Calculated properties

## BiScTe3 in R3m
HSE06+D3 results
calculated band-gap energy: 0.74 eV

## In4AlAs5 in I-4, (100) surface, 14.2 Å film
r²SCAN+rVV10 results
calculated band-gap energy: 1.04 eV

## RbKCdO2 (rubidium potassium cadmium oxide) in I4mm
DFT-HSE06 results
calculated band-gap energy: 2.99 eV

## YZr4N4 (yttrium zirconium nitride) in I4/m
HISS results
calculated band-gap energy: 0.00 eV

## dizinc stannate (1 1 0) surface in Cmmm, 14.4 Å slab
GW (G0W0@r²SCAN) results
calculated band-gap energy: 3.22 eV

## VMoAs4 (vanadium molybdenum arsenide) in Cm, (0 1 0)-oriented surface, 8.2 Å slab
DFT (LDA) results
calculated band-gap energy: 0.00 eV

## ordered Ga0.2Al0.8N in I-4
DFT-HSE06 results
calculated band-gap energy: 4.61 eV

## Mn2NiO8 (manganese nickel oxide) in P-3, atomically thin sheet, 3 monolayers
PBEsol+DMFT results
calculated band-gap energy: 0.94 eV

## K2HgCl4 in C2/m, (001) surface, 20.6 Å film
HSEsol results
calculated band-gap energy: 3.86 eV

## Y4Bi3PS4 in I-42m
r²SCAN+D3(BJ)-ATM results
calculated band-gap energy: 0.00 eV

## intermetallic Pd10Au2In3Bi in Pmmm
DFT-PBEsol results
calculated band-gap energy: 0.00 eV

## BaRuP in P4/nmm, (101) surface, 11.2 Å film
DFT-PBEsol results
calculated band-gap energy: 0.00 eV

## MgAg2SnTe2Se2 in Fmm2
LMBJ results
calculated band-gap energy: 0.54 eV

## PbB2O3F2 in P31m
DFT-HSE06 results
calculated band-gap energy: 6.85 eV

## Sc3GaN4 in C2/m, (010) surface, 6.2 Å film
DFT-HSE06 results
calculated band-gap energy: 2.55 eV

## MgLa2HfO6, (11-20) film, about 11 Å thick
HSEsol+SOC results
calculated band-gap energy: 5.19 eV

## tellurium (0 1 0) surface in P212121, 4.2 Å slab
WC results
calculated band-gap energy: 0.44 eV
lab value: bulk Te (P3221): band gap 0.33 eV

## BaAg2In2 in P4/nmm, (100) surface, 9.5 Å film
DFT-HSE06 results
calculated band-gap energy: 0.00 eV

## WRu2 in I41/amd, (001) surface, 11.7 Å film
DFT-PBEsol results
calculated band-gap energy: 0.00 eV

## ordered CdS0.75Se0.25 (1 1 0) surface in Pmn21, 10.9 Å slab
vdW-DF2 results
calculated band-gap energy: 1.37 eV

## RbHoS2 (rubidium holmium sulfide) in R-3m
PBEsol+SOC results
remark: not the ground state
calculated band-gap energy: 0.00 eV

## MnFe in P-6m2, (11-20) surface, 6.1 Å film
N12 results
remark: doubtful
calculated band-gap energy: 0.00 eV

## intermetallic HfZrMoZn in P4mm
HSE12+SOC results
calculated band-gap energy: 0.00 eV

## intermetallic CaMgAuAl (0 0 1) surface in C2/m, 7.6 Å slab
TASK results
calculated band-gap energy: 0.00 eV